Computed values

Formula; Symmetry; Case; Theory; Result; measured
hcp Mg; P63/mmc; -; GGA-PBEsol; "N(E) within ~0.2 eV of EF 0.375 states/eV per atom; Hill shear modulus 20.23 GPa; modulus of elasticity (Hill average) 51.56 GPa; single-crystal elastic constant C11 67.15 GPa; single-crystal elastic constant C12 27.98 GPa; single-crystal elastic constant C13 20.71 GPa"; shear modulus 17 GPa (hcp), Young's modulus 44.8 GPa (cast), C11 59.2 GPa (hexagonal, single crystal, 298 K, adiabatic), C12 26.2 GPa (experimental value quoted from the AIP Handbook), C13 21.4 GPa (hexagonal, single crystal, 298 K)
BaAlSi; P-6m2; on the lattice of BaAlGe; r²SCAN; "N(E) within ~0.2 eV of EF 0.478 states/eV per atom; average vF 4.746 10⁵ m/s; Hill shear modulus 38.54 GPa; modulus of elasticity (Hill average) 90.77 GPa; single-crystal elastic constant C11 112.6 GPa; single-crystal elastic constant C12 26.01 GPa"; -
RuO2; P42/mnm; -; GGA-PBEsol; "N(E) within ~0.2 eV of EF 0.564 states/eV per atom; Drude ħω_p (rms average over x, y and z) 3.664 eV; free-carrier plasma energy in the ab plane 3.660 eV; ħω_p,c 3.672 eV; ⟨ρλ⟩ (orientational average) 11.59 10⁻¹⁶ Ω m²; (ρλ)_ab 11.86 10⁻¹⁶ Ω m²"; plasma energy 5.22 eV (Drude term of Drude-Lorentz fit, bulk), plasma energy 3.16 eV (in the basal plane, reflectivity)
C1 N1 Ru1 Ti1; P4/mmm; using the TiHfCN cell parameters; LDA; "N(E) within ~0.2 eV of EF 1.044 states/eV per atom; average vF 2.641 10⁵ m/s; electron spin polarization in an energy window around EF -11.52 %; maximum site-projected spin moment 0.399 Bohr magnetons"; -
B2 RhAl; -; -; GGA-PBEsol; "N(E) within ~0.2 eV of EF 0.294 states/eV per atom; average vF 5.415 10⁵ m/s; Hill shear modulus 100.3 GPa; modulus of elasticity (Hill average) 260.2 GPa; single-crystal elastic constant C11 315.3 GPa; single-crystal elastic constant C12 162.2 GPa"; -
WMoGeSi; P3m1; -; GGA-PBE; "N(E) within ~0.2 eV of EF 0.354 states/eV per atom; average vF 4.184 10⁵ m/s"; -
NiPd; I41/amd; on the lattice of NiCu; GGA-PBE; "N(E) within ~0.2 eV of EF 1.334 states/eV per atom; average vF 2.840 10⁵ m/s; electron spin polarization in an energy window around EF -69.70 %; maximum site-projected spin moment 0.695 Bohr magnetons"; -
Mg1 Pd3; I4/mmm; -; GGA-PBEsol; "N(E) within ~0.2 eV of EF 0.683 states/eV per atom; average vF 2.816 10⁵ m/s; Drude ħω_p (rms average over x, y and z) 3.657 eV; free-carrier plasma energy in the ab plane 3.737 eV; ħω_p,c 3.492 eV; ⟨ρλ⟩ (orientational average) 16.94 10⁻¹⁶ Ω m²"; -